Calculated properties

[HSE06 hybrid DFT] Pt4SeS3 (P-4m2): calculated band gap = 1.6 eV
[HSE06 with spin-orbit coupling] CaAl2Si2-type BaCd₂As₂ (P-3m1, #164): calculated band gap = 0.8 eV [measured: band gap = 0.73 eV (powder, photoluminescence)]
[HSE06 hybrid DFT] tetragonal Ga₂SbP (I-42d, #122): calculated band gap = 1.6 eV
[r2SCAN meta-GGA] Zr39C26H (R3), no spin: calculated band gap = 0.0 eV